Relaxed structures from a DFT study of Re on Ce's site in CeO2 (Fm-3m)

They can include metastable forms and reference structures, such as a clean host or a free molecule. Learned potentials proposed many of the starting structures, and made any amorphous part.

A periodic cell (Ce38O78Re, charge +2, atomic moments summing to 0.9 μB), relaxed in r2SCAN:
117
Lattice="-8.1565 5.4377 8.1565 -8.1565 -8.1565 5.4377 8.1565 5.4377 8.1565" pbc="T T T"
O -0.985 -1.021 0.992
Ce -2.718 0.061 2.722
O -1.35 -1.348 3.941
O 1.343 1.353 3.966
O -4.053 -4.055 4.05
O -4.07 -1.323 4.069
O -4.09 1.379 4.096
O -1.389 1.386 4.084
Ce -5.404 -5.397 5.379
Ce -2.706 -2.708 5.415
Ce -5.438 0.007 5.443
Ce -0.005 -0.001 5.428
Ce 2.68 2.691 5.403
Ce -2.761 2.73 5.464
O -6.995 -7.16 6.603
O 1.353 1.349 6.742
O -6.806 -4.195 6.782
O -4.08 -4.071 6.755
O -6.795 -1.368 6.792
O -4.076 -1.362 6.787
O -1.361 -1.363 6.78
O -4.071 1.349 6.834
O -1.364 1.354 6.793
O -6.792 1.467 6.802
O -4.247 4.083 6.817
O -1.45 4.077 6.805
O 1.287 4.073 6.79
O 3.956 4.07 6.775
O -7.172 4.416 7.174
Ce -5.45 -2.732 8.14
Ce -0.004 2.722 8.138
Ce -8.217 -5.4 8.189
Ce -8.149 -0.007 8.16
Ce -2.713 -0.019 8.158
Ce -5.419 2.673 8.244
Ce -2.733 5.435 8.16
Ce 2.731 5.435 8.151
O -9.535 -4.059 9.527
O -6.827 -4.092 9.509
O -4.109 -4.128 9.479
O -6.798 -1.412 9.516
O -4.091 -1.407 9.496
O -9.518 -1.301 9.517
O -6.787 1.243 9.531
O -4.063 1.326 9.55
O -1.342 1.354 9.51
O 1.366 1.363 9.49
O -9.506 1.496 9.513
O -3.958 4.059 9.527
O -1.289 4.07 9.514
O 1.445 4.08 9.507
O 4.245 4.092 9.503
O -1.365 -1.366 9.597
O -6.55 3.829 9.76
Ce -2.772 -2.821 10.817
Ce 0.057 0.034 10.837
Ce -8.163 -2.715 10.882
Ce -10.851 0.035 10.858
Ce -5.412 -0.046 10.894
Ce -8.07 2.678 10.903
Ce -2.685 2.678 10.884
Ce 2.756 2.749 10.856
Ce -5.385 5.339 10.929
Ce 0.017 5.418 10.868
O -9.498 -1.36 12.237
O -6.75 -1.372 12.24
O -3.966 -1.377 12.233
O -12.223 -1.331 12.224
O -1.337 1.216 12.239
O -9.488 1.356 12.226
O 1.395 1.417 12.203
O -4.063 4.026 12.247
O -1.344 4.005 12.234
O 1.37 4.094 12.234
O -4.08 6.743 12.23
O -1.371 6.762 12.229
O 1.34 6.793 12.234
O 1.342 -1.251 12.259
O -6.775 1.347 12.265
O -4.064 1.337 12.274
O -6.793 4.075 12.347
O -1.163 -1.729 12.424
Re -0.003 -2.515 13.597
Ce -8.163 -0.009 13.607
Ce -5.441 2.702 13.639
Ce 0.007 2.704 13.591
Ce -2.712 5.397 13.593
Ce -0.085 8.111 13.573
Ce -2.756 0.03 13.651
O -1.605 9.274 14.707
O -12.346 -1.364 14.942
O -1.344 -1.264 14.934
O -9.524 1.354 14.909
O -4.079 6.789 14.927
O -9.564 -1.374 14.95
O -6.816 -1.364 14.957
O -4.094 -1.345 14.98
O -6.811 1.353 15.031
O -4.09 1.353 14.988
O -1.381 1.396 14.971
O -1.348 4.047 14.951
O -6.809 4.072 15.001
O -4.08 4.074 14.965
O -1.354 6.693 14.957
Ce -2.739 8.12 16.225
Ce -10.903 -0.03 16.274
Ce -8.172 2.714 16.328
Ce -2.728 2.738 16.331
Ce -5.436 5.44 16.3
Ce -5.464 0.007 16.359
O -9.537 1.34 17.561
O -4.076 6.802 17.641
O -4.099 1.384 17.699
O -6.793 4.09 17.688
O -4.087 4.092 17.685
O -6.818 1.363 17.834
Ce -5.442 2.779 19.041

A periodic cell (Ce38O78Re, charge -1), relaxed in r2SCAN:
117
Lattice="-8.1565 5.4377 8.1565 -8.1565 -8.1565 5.4377 8.1565 5.4377 8.1565" pbc="T T T"
O -1.377 -1.373 1.301
Ce -2.693 -0.036 2.706
O -1.365 1.373 3.983
O -4.063 -4.066 4.095
O -4.061 -1.361 4.071
O -1.353 -1.356 4.063
O -4.071 1.352 4.065
O 1.348 1.356 4.208
Ce -2.714 -2.719 5.441
Ce -5.424 0 5.428
Ce 0.007 0.007 5.438
Ce -2.704 2.717 5.41
Ce -5.422 -5.422 5.503
Ce 2.731 2.73 5.461
O -9.079 -7.022 6.56
O -4.071 -4.068 6.819
O -6.812 -3.949 6.782
O -1.353 -1.357 6.786
O -6.801 -1.305 6.797
O -4.073 -1.349 6.789
O -6.783 1.367 6.782
O -4.075 1.379 6.783
O -1.354 1.363 6.756
O 1.359 1.361 6.85
O -6.851 4.073 6.776
O -4.082 4.083 6.786
O -1.349 4.083 6.798
O 1.39 4.086 6.802
O 4.144 4.079 6.798
O -6.479 -6.481 7.112
Ce -2.722 0.02 8.142
Ce -5.446 2.75 8.113
Ce -8.091 -5.417 8.169
Ce -5.436 -2.684 8.156
Ce -8.16 0.023 8.151
Ce 0.004 2.717 8.159
O -7.03 4.516 9.285
O -9.504 -4.058 9.529
O -4.074 -4.055 9.518
O -6.779 -4.043 9.522
O -9.517 -1.354 9.515
O -6.804 -1.287 9.513
O -4.087 -1.332 9.507
O -1.369 -1.347 9.489
O -9.532 1.347 9.53
O -4.086 1.369 9.498
O -1.368 1.362 9.508
O 1.345 1.356 9.531
O -6.807 1.516 9.509
O -4.175 4.074 9.521
O -1.4 4.083 9.514
O 1.342 4.078 9.513
O 4.055 4.061 9.524
Ce -8.16 -2.702 10.876
Ce -2.738 -2.681 10.852
Ce -10.892 -0.01 10.885
Ce -5.444 0.037 10.87
Ce -0.039 -0.007 10.893
Ce -8.192 2.745 10.868
Ce -2.741 2.731 10.863
Ce 2.709 2.697 10.888
Ce 0.01 5.43 10.867
Ce -5.425 5.505 10.889
O -12.33 -1.352 12.224
O -9.554 -1.355 12.235
O -6.814 -1.356 12.229
O -1.377 -1.416 12.215
O -4.105 -1.337 12.217
O -1.365 1.346 12.224
O 1.364 1.263 12.229
O -9.508 1.372 12.242
O -6.795 1.36 12.227
O -4.073 1.37 12.222
O 1.369 4.036 12.236
O -6.788 4.073 12.164
O -4.061 4.097 12.248
O -1.352 4.07 12.232
O -4.068 6.827 12.248
O -1.35 6.783 12.224
O 1.372 6.779 12.22
Ce -10.873 -2.716 13.592
Ce -5.418 -2.719 13.587
Ce -8.139 0.008 13.592
Ce -2.692 -0.008 13.553
Ce -5.431 2.723 13.587
Ce 0 2.72 13.596
Ce -2.716 5.436 13.598
Ce 0.038 8.139 13.572
O -12.094 -1.373 14.942
O -9.433 -1.357 14.948
O -6.704 -1.36 14.941
O -3.916 -1.366 14.941
O -6.794 1.365 14.946
O -4.079 1.357 14.937
O -1.361 6.848 14.95
O -1.371 1.277 14.959
O -9.505 1.366 14.98
O -6.796 4.079 14.974
O -4.078 4.076 14.957
O -1.355 4.073 14.956
O -4.087 6.786 14.969
O -1.219 9.651 15.088
Re -0.113 10.764 16.192
Ce -10.85 0.008 16.324
Ce -5.402 -0.001 16.299
Ce -8.154 2.716 16.323
Ce -2.717 2.713 16.313
Ce -5.441 5.434 16.334
Ce -2.734 8.138 16.345
O -6.773 1.343 17.647
O -9.508 1.356 17.733
O -4.069 1.351 17.671
O -4.08 4.061 17.669
O -4.092 6.781 17.69
O -6.803 4.07 17.805
Ce -5.445 2.684 19.049
O -7.03 3.853 20.816

A periodic cell (Ce38O78Re, charge +3), relaxed in r2SCAN:
117
Lattice="-8.1565 5.4377 8.1565 -8.1565 -8.1565 5.4377 8.1565 5.4377 8.1565" pbc="T T T"
O -0.948 -0.996 0.955
Ce -2.753 0.099 2.757
O -1.349 -1.325 3.924
O 1.331 1.36 3.937
O -4.043 -4.029 4.04
O -4.075 -1.295 4.075
O -4.105 1.403 4.113
O -1.405 1.411 4.108
Ce -5.391 -5.37 5.358
Ce -2.703 -2.691 5.417
Ce -0.009 0.013 5.425
Ce 2.668 2.703 5.391
Ce -5.447 0.022 5.454
Ce -2.766 2.753 5.478
O -7.055 -7.111 6.547
O -4.08 -4.059 6.745
O 1.346 1.363 6.726
O -6.807 -4.185 6.777
O -1.362 -1.351 6.783
O -6.797 -1.345 6.795
O -4.077 -1.349 6.79
O -1.369 1.367 6.801
O -6.803 1.505 6.816
O -4.27 4.105 6.825
O -1.458 4.095 6.808
O 1.284 4.088 6.787
O 3.954 4.071 6.764
O -4.074 1.361 6.85
O -7.205 4.437 7.207
Ce -5.455 -2.719 8.137
Ce -0.007 2.737 8.133
Ce -8.238 -5.373 8.201
Ce -8.147 0.019 8.162
Ce -2.707 -0.012 8.162
Ce -5.391 2.666 8.267
O -6.835 -4.077 9.507
O -4.116 -4.119 9.472
O -9.54 -4.033 9.532
O -6.794 -1.393 9.516
O -4.087 -1.405 9.501
O -9.511 -1.269 9.515
O -6.768 1.261 9.55
O -1.332 1.362 9.512
O 1.373 1.382 9.48
O -9.491 1.541 9.504
O -3.956 4.058 9.535
O -1.287 4.08 9.514
O 1.453 4.095 9.505
O 4.267 4.116 9.5
O -1.359 -1.364 9.62
O -4.05 1.326 9.561
O -6.572 3.876 9.735
Ce -2.785 -2.82 10.805
Ce 0.076 0.058 10.824
Ce -8.16 -2.691 10.885
Ce -5.403 -0.044 10.903
Ce -10.838 0.059 10.852
Ce -8.05 2.674 10.932
Ce -2.675 2.681 10.891
Ce 2.762 2.77 10.85
Ce -5.377 5.343 10.935
Ce 0.014 5.423 10.863
O -6.736 -1.362 12.245
O -3.939 -1.375 12.242
O -12.199 -1.306 12.21
O -9.488 -1.343 12.237
O -1.33 1.217 12.243
O -9.479 1.373 12.227
O 1.404 1.428 12.194
O -4.063 4.034 12.246
O -1.342 4.009 12.235
O 1.371 4.104 12.236
O -4.089 6.748 12.221
O -1.381 6.766 12.22
O 1.327 6.805 12.24
O -4.062 1.344 12.286
O -6.77 1.353 12.278
O -6.787 4.079 12.341
O -1.108 -1.682 12.485
Ce -0.107 8.104 13.548
Ce -10.892 -2.708 13.596
Ce -5.424 -2.709 13.591
Re 0.001 -2.548 13.594
Ce -8.165 -0.001 13.615
Ce -5.441 2.713 13.647
Ce 0.01 2.715 13.592
Ce -2.714 5.4 13.587
Ce -2.769 0.052 13.672
O -1.584 9.322 14.728
O -12.375 -1.359 14.93
O -9.58 -1.363 14.946
O -9.528 1.368 14.911
O -1.369 6.713 14.945
O -4.089 6.799 14.913
O -6.829 -1.351 14.961
O -4.121 -1.325 14.997
O -1.387 -1.264 14.977
O -6.814 1.367 15.046
O -4.094 1.37 14.999
O -1.383 1.41 14.975
O -6.814 4.085 14.992
O -4.079 4.086 14.961
O -1.344 4.065 14.952
Ce -2.766 8.118 16.206
Ce -10.914 -0.02 16.264
Ce -8.174 2.725 16.329
Ce -2.722 2.762 16.329
Ce -5.44 5.456 16.286
Ce -5.477 0.026 16.368
O -9.55 1.339 17.562
O -4.071 6.822 17.628
O -4.099 1.412 17.703
O -6.782 4.108 17.666
O -4.076 4.116 17.677
O -6.826 1.382 17.858
Ce -5.409 2.814 19.01
O -6.779 4.181 20.382

A periodic cell (Ce38O78Re, charge +3), relaxed in r2SCAN:
117
Lattice="-8.1565 5.4377 8.1565 -8.1565 -8.1565 5.4377 8.1565 5.4377 8.1565" pbc="T T T"
O -0.961 -0.951 0.959
Ce -2.769 0.11 2.783
O -1.347 -1.333 3.936
O 1.332 1.351 3.935
O -4.044 -4.036 4.047
O -4.08 -1.303 4.091
O -4.109 1.404 4.128
O -1.395 1.398 4.182
Ce -5.388 -5.383 5.362
Ce -2.703 -2.698 5.427
Ce -0.011 0.007 5.436
Ce 2.67 2.697 5.396
Ce -5.45 0.008 5.465
Ce -2.76 2.745 5.497
O -7.123 -7.101 6.528
O -4.078 -4.071 6.749
O 1.347 1.358 6.731
O -6.802 -4.199 6.785
O -6.796 -1.359 6.805
O -4.077 -1.36 6.802
O -1.36 -1.36 6.799
O -1.368 1.359 6.842
O -6.8 1.48 6.822
O -4.241 4.093 6.833
O -1.443 4.089 6.816
O 1.294 4.08 6.796
O 3.972 4.06 6.768
O -4.073 1.349 6.862
O -7.128 4.357 7.12
Ce -5.454 -2.729 8.145
Ce -0.005 2.728 8.146
Ce -8.259 -5.375 8.222
Ce -8.144 0.017 8.166
Ce -2.703 -0.021 8.177
Ce -2.733 5.438 8.165
Ce 2.73 5.439 8.163
Ce -5.383 2.658 8.267
O -6.837 -4.077 9.52
O -4.115 -4.125 9.48
O -9.543 -4.033 9.542
O -6.789 -1.386 9.524
O -4.083 -1.414 9.513
O -9.504 -1.267 9.524
O -1.324 1.348 9.534
O 1.377 1.37 9.489
O -9.484 1.549 9.507
O -3.975 4.041 9.547
O -1.295 4.068 9.523
O 1.451 4.084 9.516
O 4.264 4.107 9.507
O -6.758 1.282 9.562
O -4.043 1.316 9.57
O -1.35 -1.38 9.65
O -6.627 3.94 9.658
Ce -2.779 -2.826 10.819
Ce 0.083 0.043 10.833
Ce -8.153 -2.694 10.895
Ce -5.398 -0.047 10.912
Ce -10.833 0.055 10.861
Ce -8.054 2.677 10.935
Ce -2.673 2.668 10.906
Ce 2.764 2.761 10.856
Ce -5.384 5.341 10.933
Ce 0.009 5.41 10.87
O -12.179 -1.313 12.214
O -9.476 -1.35 12.243
O -9.479 1.369 12.232
O 1.407 1.396 12.2
O -1.344 3.994 12.245
O 1.37 4.085 12.243
O -4.091 6.745 12.223
O -1.383 6.755 12.223
O 1.324 6.788 12.248
O -6.726 -1.366 12.252
O -3.921 -1.384 12.253
O -1.328 1.193 12.255
O -6.774 1.349 12.279
O -4.067 1.34 12.297
O -4.066 4.032 12.25
O -6.782 4.066 12.316
O -1.061 -1.7 12.575
Re -16.227 -2.655 13.545
Ce -0.103 8.092 13.545
Ce -8.166 -0.008 13.62
Ce -5.44 2.707 13.647
Ce 0.011 2.703 13.601
Ce -2.715 5.395 13.593
Ce -2.776 0.047 13.706
O -1.539 9.346 14.76
O -12.394 -1.372 14.932
O -9.525 1.361 14.92
O -1.369 6.723 14.948
O -4.088 6.794 14.919
O -9.598 -1.371 14.951
O -6.861 -1.361 14.968
O -4.182 -1.339 14.998
O -6.814 1.36 15.041
O -4.092 1.366 15.012
O -1.371 1.44 14.976
O -6.811 4.078 14.981
O -4.08 4.082 14.965
O -1.342 4.08 14.961
O -1.532 -1.178 15.137
Ce -2.766 8.118 16.213
Ce -10.916 -0.026 16.27
Ce -8.17 2.714 16.334
Ce -2.718 2.766 16.333
Ce -5.438 5.451 16.288
Ce -5.486 0.018 16.372
O -9.551 1.325 17.575
O -4.067 6.817 17.633
O -4.096 1.409 17.709
O -6.777 4.098 17.658
O -4.069 4.117 17.677
O -6.825 1.367 17.836
Ce -5.39 2.8 19
O -6.741 4.121 20.367

A periodic cell (Ce38O78Re, charge +1, atomic moments summing to 1.9 μB), relaxed in r2SCAN:
117
Lattice="-8.1565 5.4377 8.1565 -8.1565 -8.1565 5.4377 8.1565 5.4377 8.1565" pbc="T T T"
O -1.014 -1.011 1.103
Ce -2.715 0.072 2.733
O -1.366 -1.361 3.989
O 1.365 1.365 3.97
O -4.072 -4.071 4.066
O -4.084 -1.336 4.087
O -4.08 1.384 4.094
O -1.354 1.362 4.166
Ce -5.451 -5.452 5.395
Ce -2.718 -2.714 5.429
Ce -5.434 0.001 5.445
Ce 0 0.003 5.444
Ce 2.708 2.708 5.41
Ce -2.734 2.729 5.465
O -7.135 -7.133 6.537
O -6.795 -4.199 6.79
O -4.082 -4.082 6.772
O -6.794 -1.374 6.801
O -4.076 -1.367 6.798
O -1.356 -1.362 6.805
O -4.064 1.341 6.827
O -6.787 1.424 6.795
O -1.354 1.359 6.835
O 1.365 1.363 6.754
O -4.161 4.071 6.799
O -1.393 4.083 6.805
O 1.349 4.082 6.797
O 4.076 4.078 6.78
O -6.973 4.256 7.084
Ce -8.219 -5.433 8.169
Ce -5.442 -2.736 8.153
Ce -8.148 0.01 8.159
Ce -2.71 -0.011 8.169
Ce -5.403 2.685 8.227
Ce 0.006 2.724 8.155
Ce -2.726 5.435 8.154
O -9.527 -4.06 9.521
O -6.813 -4.084 9.52
O -4.091 -4.093 9.501
O -6.791 -1.397 9.517
O -4.078 -1.384 9.509
O -9.507 -1.297 9.52
O -6.788 1.26 9.52
O -4.057 1.342 9.548
O -1.338 1.359 9.525
O 1.377 1.368 9.504
O -9.504 1.501 9.516
O -3.968 4.074 9.513
O -1.295 4.08 9.516
O 1.438 4.084 9.515
O 4.226 4.089 9.513
O -1.354 -1.363 9.612
O -6.572 3.854 9.713
Ce -2.73 -2.755 10.86
Ce -8.148 -2.71 10.877
Ce -10.857 0.038 10.873
Ce -5.416 -0.025 10.889
Ce 0.043 0.017 10.864
Ce -8.088 2.72 10.892
Ce -2.689 2.701 10.892
Ce 2.757 2.738 10.869
Ce -5.437 5.371 10.885
Ce 0.009 5.428 10.873
O -9.5 -1.357 12.236
O -6.757 -1.358 12.241
O -3.988 -1.357 12.229
O -12.223 -1.342 12.228
O -1.35 1.277 12.235
O -9.506 1.356 12.241
O 1.381 1.363 12.22
O -1.354 4.042 12.241
O -4.081 4.062 12.236
O 1.364 4.077 12.237
O -4.073 6.781 12.232
O -1.357 6.784 12.232
O 1.354 6.793 12.236
O -6.788 1.363 12.254
O -4.077 1.362 12.269
O -6.807 4.09 12.317
O -1.178 -1.535 12.515
Ce -5.426 -2.713 13.595
Ce -8.165 0 13.604
Ce -5.441 2.72 13.619
Ce 0.006 2.716 13.593
Ce -2.72 5.435 13.59
Ce -0.036 8.141 13.586
Ce -2.748 0.037 13.665
O -12.372 -1.36 14.948
O -9.518 1.362 14.946
O -4.066 6.813 14.946
O -1.359 6.816 14.947
O -1.336 9.544 14.895
O -9.587 -1.362 14.952
O -6.856 -1.358 14.955
O -4.183 -1.357 14.958
O -6.807 1.362 15.009
O -4.084 1.368 14.988
O -1.354 1.464 14.951
O -6.8 4.078 14.982
O -4.074 4.087 14.958
O -1.349 4.122 14.955
O -1.58 -1.134 15.152
Ce -10.902 -0.007 16.296
Ce -5.459 0.004 16.34
Ce -8.159 2.721 16.328
Ce -2.714 2.75 16.328
Ce -5.425 5.454 16.302
Ce -2.698 8.179 16.268
O -9.535 1.343 17.641
O -4.087 1.387 17.686
O -6.782 4.09 17.654
O -4.068 4.105 17.68
O -4.06 6.817 17.656
O -6.807 1.361 17.786
Ce -5.419 2.76 19.026
O -6.809 4.064 20.338
Re -8.154 2.723 21.574

A periodic cell (Ce38O78Re, charge +1, atomic moments summing to 1.9 μB), relaxed in r2SCAN:
117
Lattice="-8.1565 5.4377 8.1565 -8.1565 -8.1565 5.4377 8.1565 5.4377 8.1565" pbc="T T T"
O -1.338 -1.402 1.391
Ce -2.714 -0.048 2.7
O -1.347 1.354 3.935
O -4.088 -4.095 4.095
O -4.076 -1.379 4.064
O -1.366 -1.37 4.082
O -4.065 1.336 4.065
O 1.376 1.37 4.109
Ce -2.727 -2.731 5.446
Ce -5.433 -0.02 5.422
Ce 0.007 -0.005 5.422
Ce -2.703 2.713 5.404
Ce -5.455 -5.448 5.486
Ce 2.741 2.728 5.456
O -1.349 1.358 6.73
O -6.799 -4.08 6.799
O -4.09 -4.089 6.807
O -6.805 -1.372 6.799
O -4.08 -1.365 6.791
O -1.352 -1.36 6.758
O -6.789 1.317 6.791
O -4.072 1.357 6.77
O 1.363 1.357 6.805
O -6.735 4.008 6.794
O -4.037 4.066 6.782
O -1.332 4.076 6.796
O 1.408 4.08 6.796
O 4.186 4.07 6.798
O -6.748 -6.806 6.856
Ce -8.11 -5.438 8.145
Ce -2.717 0.003 8.126
Ce -5.417 2.695 8.113
Ce 0.006 2.721 8.145
Ce -5.438 -2.712 8.161
Ce -8.159 0.007 8.161
Ce -2.733 5.431 8.159
Ce 2.722 5.438 8.157
Re -8.082 5.345 8.254
O -6.959 4.248 9.346
O -1.346 -1.371 9.409
O -9.509 -4.083 9.514
O -6.799 -4.071 9.511
O -4.083 -4.057 9.516
O -9.519 -1.369 9.514
O -6.805 -1.325 9.512
O -4.081 -1.336 9.512
O -9.536 1.329 9.533
O -6.807 1.434 9.519
O -4.084 1.365 9.488
O -1.374 1.363 9.491
O 1.348 1.366 9.507
O -4.158 4.08 9.519
O -1.396 4.082 9.511
O 1.344 4.077 9.514
O 4.074 4.063 9.517
Ce -8.17 -2.716 10.874
Ce -2.734 -2.649 10.861
Ce -10.909 -0.021 10.882
Ce -5.463 0.017 10.868
Ce -0.066 0.013 10.857
Ce -8.197 2.698 10.895
Ce -2.737 2.744 10.866
Ce 2.703 2.687 10.882
Ce -0.003 5.437 10.877
Ce -5.419 5.477 10.898
O -1.628 -1.091 11.973
O -12.389 -1.374 12.244
O -9.599 -1.368 12.239
O -6.87 -1.363 12.236
O -4.2 -1.363 12.244
O 1.358 1.249 12.231
O -6.811 1.354 12.243
O -4.089 1.371 12.209
O -1.356 1.473 12.235
O 1.356 4.03 12.233
O -6.794 4.075 12.174
O -4.07 4.101 12.247
O -1.36 4.126 12.237
O -1.341 6.811 12.241
O 1.37 6.788 12.236
O -9.528 1.348 12.252
O -4.063 6.816 12.254
O 0.986 -1.618 12.48
Ce -2.735 0.019 13.525
Ce -8.161 -0.007 13.604
Ce -5.439 2.726 13.592
Ce -0.006 2.717 13.591
Ce -2.713 5.455 13.601
Ce 0.048 8.165 13.598
O -1.115 -1.596 14.585
O -4.088 1.371 14.933
O -12.2 -1.356 14.971
O -9.49 -1.363 14.957
O -6.748 -1.361 14.951
O -3.971 -1.355 14.955
O -1.366 1.278 14.958
O -9.518 1.359 14.999
O -6.799 1.358 14.952
O -6.798 4.079 14.959
O -4.077 4.081 14.958
O -1.359 4.093 14.954
O -4.072 6.795 14.978
O -1.353 6.92 14.964
O -1.11 9.881 15.193
Ce -10.859 0.012 16.34
Ce -5.412 -0.013 16.298
Ce -8.154 2.718 16.315
Ce -2.721 2.712 16.311
Ce -5.437 5.433 16.324
Ce -2.713 8.165 16.356
O -6.786 1.348 17.664
O -4.078 1.343 17.663
O -4.077 4.055 17.675
O -4.085 6.791 17.687
O -9.514 1.356 17.779
O -6.789 4.078 17.766
Ce -5.455 2.668 19.038

A periodic cell (Ce38O78Re, charge +2, atomic moments summing to 0.9 μB), relaxed in r2SCAN:
117
Lattice="-8.1565 5.4377 8.1565 -8.1565 -8.1565 5.4377 8.1565 5.4377 8.1565" pbc="T T T"
O -1.024 -0.997 1.019
Ce -2.76 0.088 2.761
O -1.354 -1.341 3.965
O 1.343 1.363 3.974
O -4.058 -4.048 4.058
O -4.085 -1.32 4.097
O -4.101 1.395 4.118
O -1.377 1.382 4.204
Ce -5.398 -5.399 5.383
Ce -2.708 -2.701 5.431
Ce -0.01 0.008 5.442
Ce 2.676 2.708 5.413
Ce -5.448 0.004 5.46
Ce -2.752 2.735 5.489
O -7.163 -6.99 6.596
O -6.79 -4.169 6.806
O -4.071 -4.071 6.768
O -6.797 -1.358 6.809
O -4.077 -1.359 6.81
O -1.36 -1.359 6.811
O -4.074 1.355 6.849
O 1.348 1.358 6.755
O -6.792 1.453 6.812
O -4.227 4.089 6.829
O -1.444 4.086 6.82
O 1.282 4.081 6.807
O 3.955 4.076 6.792
O -1.366 1.356 6.856
Ce -8.252 -5.382 8.217
Ce -5.447 -2.722 8.158
Ce -8.149 0.02 8.165
Ce -2.707 -0.017 8.189
Ce -5.401 2.682 8.227
Ce -0.011 2.715 8.166
Re -7.967 5.422 8.181
Ce -2.731 5.438 8.167
Ce 2.712 5.438 8.169
O -6.827 -4.059 9.533
O -4.102 -4.113 9.502
O -9.542 -4.039 9.543
O -6.794 -1.351 9.527
O -4.084 -1.398 9.523
O -9.51 -1.281 9.524
O 1.369 1.351 9.512
O -9.497 1.522 9.514
O -6.697 4.095 9.508
O -1.319 4.068 9.528
O 1.423 4.074 9.526
O 4.218 4.089 9.525
O -4.057 1.328 9.554
O -1.336 1.343 9.55
O -6.764 1.359 9.553
O -4.013 4.043 9.55
O -1.354 -1.38 9.658
Ce -2.757 -2.807 10.86
Ce -8.156 -2.694 10.896
Ce -10.843 0.045 10.867
Ce -5.407 -0.024 10.908
Ce 0.067 -0.004 10.882
Ce -8.096 2.719 10.896
Ce -2.688 2.672 10.904
Ce 2.749 2.743 10.866
Ce -5.4 5.382 10.918
Ce 0 5.412 10.877
O -9.468 -1.35 12.244
O -6.729 -1.357 12.248
O -12.155 -1.326 12.224
O -9.495 1.376 12.224
O 1.389 1.373 12.224
O -1.353 3.996 12.249
O -4.076 4.052 12.248
O 1.363 4.075 12.247
O -4.092 6.761 12.226
O -1.387 6.756 12.227
O 1.328 6.779 12.242
O -3.933 -1.369 12.251
O -1.341 1.191 12.259
O -6.791 1.365 12.261
O -4.076 1.35 12.282
O -6.785 4.073 12.25
O -1.006 -1.736 12.616
Ce -8.166 0.003 13.609
Ce -5.44 2.708 13.625
Ce 0.009 2.699 13.609
Ce -2.72 5.401 13.598
Ce -0.097 8.103 13.554
Ce -2.756 0.015 13.695
O -1.597 9.293 14.732
O -12.384 -1.37 14.943
O -9.52 1.363 14.919
O -4.086 6.798 14.928
O -9.602 -1.366 14.954
O -6.876 -1.363 14.966
O -4.203 -1.358 14.984
O -6.808 1.362 15.018
O -4.086 1.358 14.997
O -1.358 1.442 14.971
O -6.808 4.079 14.957
O -4.085 4.079 14.964
O -1.348 4.078 14.964
O -1.359 6.713 14.959
O -1.6 -1.137 15.206
O 0.997 9.722 15.161
Ce -2.758 8.139 16.236
Ce -10.909 -0.014 16.285
Ce -8.166 2.711 16.331
Ce -2.722 2.754 16.328
Ce -5.441 5.449 16.299
Ce -5.482 0.011 16.36
O -9.535 1.336 17.574
O -4.076 6.808 17.645
O -4.09 1.397 17.703
O -6.787 4.082 17.662
O -4.078 4.109 17.678
O -6.814 1.355 17.793
Ce -5.4 2.78 19.008
O -6.671 4.091 20.389
